DFT-PBE run on SiC [#194], (112̄0) slab, 8.6 Å film finished: calculated electronic band gap = 0.0 eV [expt.: bulk SiC (phase not stated): band gap 2.3 eV (298 K, one of two polymorphs)]
PBE+D3 run on Bi₃SbTe₆ [#8] finished: calculated electronic band gap = 0.2 eV
HSE06@PBE run on Cd2ZnTe3 [Imm2], (100) surface, 6.7 Å film finished: calculated electronic band gap = 2.3 eV
PBE0@PBE run on stishovite (SiO₂) [#136], (100) slab, 6.4 Å film finished: calculated electronic band gap = 7.2 eV [expt.: bulk SiO2 (P42/mnm): optical gap 8.75 eV (single crystal, 290 K, optical absorption threshold)]
DFT-PBEsol run on ordered In₀.₅Ga₀.₂₅Al₀.₂₅As₀.₇₅P₀.₂₅ [#8], (010) slab, 8.2 Å film finished: calculated electronic band gap = 1.1 eV
HSE06@PBE run on HfGe2SiO8 [Pm] finished: calculated electronic band gap = 3.8 eV
DFT-PBE run on NaSi₂N₃ [#36], (110) slab, 4.8 Å film finished: calculated electronic band gap = 2.8 eV
r²SCAN+D3(BJ) run on ordered SnS₁.₅Se₀.₅ [#8], isolated sheet, 1 layer finished: calculated electronic band gap = 1.5 eV